Within DFT (PBEsol), In5P2As2Sb (space group I-4m2) (remark: without LO-TO splitting) is found to have a highest-frequency Γ mode without LO–TO splitting of 299 cm^-1.
A 2D slab of germanium(II) selenide (+2% biaxial strain in its plane) was studied in DFT (LDA) (remark: without LO-TO splitting), where its highest-frequency Γ mode without LO–TO splitting equals 244 cm^-1.
orthorhombic indium(II) sulfide (+4.5% shear strain between [100] and [001]) was studied in SevenNet-0 (machine-learned potential) (remark: doubtful: it relaxed to a cell whose proportions differ from the given one's by over 8%; without LO-TO splitting), where its highest-frequency Γ mode without LO–TO splitting equals 279 cm^-1. Experiment gives unstrained InS (Pnnm) a highest zone-centre phonon of 317.6 cm⁻¹ (single crystal, 300 K, Raman scattering).
Within PET-OMat-S (machine-learned potential), Ba2La2CuO6 (space group I4/mmm) (remark: without LO-TO splitting) is found to have a highest-frequency Γ mode without LO–TO splitting of 624 cm^-1.
Within SevenNet-l3i5 (machine-learned potential), SrZrCo4Ge4 (space group C2/m) (remark: without LO-TO splitting) is found to have a highest-frequency Γ mode without LO–TO splitting of 290 cm^-1.
Within DFT (PBEsol), W3MoO12 (space group Pmm2, orthorhombic) (+1.6% biaxial strain in the (001) plane, other dimensions held) (remark: without LO-TO splitting) is found to have a highest-frequency Γ mode without LO–TO splitting of 962 cm^-1.
SrAuSi3 (space group I4mm, tetragonal) was studied in DFT (PBE) (remark: without LO-TO splitting), where its highest-frequency Γ mode without LO–TO splitting equals 340 cm^-1.
Within SevenNet-l3i5 (machine-learned potential), Cu2AuIn (space group F-43m, cubic) (at 16 GPa) (remark: without LO-TO splitting) is found to have a highest-frequency Γ mode without LO–TO splitting of 176 cm^-1.